* Lu6N20Zr13 (0001) (space group R-3m): r²SCAN work function φ 7.17 eV
* C3Fe (space group Immm): r²SCAN (remark: the magnetic order is undecided) net magnetization 0.67 μ_B/atom
* Be61La4Si6 (space group P3): r²SCAN V/N 10.2 Å³/atom
* Al5Er6MnO18 (space group P-1): r²SCAN mass density 8.06 g/cm^3, energy relative to competing phases 18 meV per atom
* CdF2·2H2O (space group I-4m2): r2SCAN+rVV10 mass density 3.79 g/cm^3, energy relative to competing phases 26 meV per atom, cohesive energy 3.54 eV/atom
* Hf2Fe3Si (space group P63/mmc), element: Si: r²SCAN surface energy of the most stable facet and termination 2.19 J m-2, silicon share of the lowest-energy facet viewed down the surface normal 34 %
* LaCo9Ge4 (space group I4/mcm): r²SCAN highest magnetic moment on any atom 1.86 μ_B, volume magnetization μ_0M 0.83 T, unsigned degree of spin polarisation at E_F 23 %, E(lowest non-FM order) − E(FM) 4 meV per magnetic atom
* pyrochlore Lu2O7Sn2: r²SCAN formation enthalpy -2.79 eV/atom
* GdO8TlW2 (space group I-4): HSE computed band-gap energy 3.00 eV
* HgI3Rb (space group P4/mmm): r2SCAN+rVV10 incompressibility 21 GPa
* O4Rb2Tc (space group I4/mmm): r²SCAN highest magnetic moment on any atom 0.35 μ_B, volume magnetization μ_0M 0.00 T, E(lowest non-FM order) − E(FM) -40 meV per magnetic atom
* AcBr2F5Pb2 (space group P63/mmc): r2SCAN+rVV10 V/N 21.6 Å³/atom
* Ir2Mg (space group P63/mmc), face: (0 0 1): a learned potential, on slabs that it relaxed and DFT didn't area-weighted surface energy of the Wulff shape (MLIP-relaxed slabs, no DFT relaxation) 2.26 J m-2, fractional contribution of the dominant facet family to the Wulff surface area, using MLFF-relaxed rather than DFT-relaxed slabs 31 %, Wulff shape flatness (MLIP-relaxed slabs, no DFT relaxation) 1, elongation of the Wulff polyhedron based on surface slabs relaxed by a machine-learned force field instead of DFT 1.02, sphericity Ψ of the Wulff construction from slabs optimized with a machine-learned interatomic potential and not with DFT 0.98, {001} contribution to the surface area of the equilibrium crystal shape (ECS), from slabs optimized with an ML potential rather than DFT 2 %
* LaPS4 (space group I41/acd): r²SCAN V/N 25.2 Å³/atom
* O20Pb3Sn7 (space group Cmmm): HSE computed band-gap energy 1.73 eV
* Ca7O10Sc2 (space group Cmcm): r²SCAN incompressibility 127 GPa
* HfMgN2 (space group P3m1), H at an interstitial site (H_i): r²SCAN (remark: may include the filling of a band) binding energy of a single interstitial H atom -1.94 eV
* Rb2Li4O3 (space group I4/mmm): optB86b-vdW mass density 3.50 g/cm^3, energy relative to competing phases 31 meV per atom
* BF7Pb2 (space group P-1): r2SCAN+rVV10 mass density 6.65 g/cm^3, energy relative to competing phases -13 meV per atom, cohesive energy 4.71 eV/atom
* Ir3KO6 (space group P63/m): r²SCAN formation enthalpy -0.93 eV/atom
* La3O5Tl (space group R-3m): r²SCAN mass density 7.18 g/cm^3, cohesive energy 6.29 eV/atom
* La2O3 (space group P21/m): HSE computed band-gap energy 4.78 eV [experiment: La2O3 (P-3m1): band gap 5.5 eV (optical edge)]
* BiCs10Cu4LiNb4Te20 (space group C2): HSE computed band-gap energy 0.75 eV
* Au3Pt10Zn3 (space group C2/m): r²SCAN net magnetization 0.00 μ_B/atom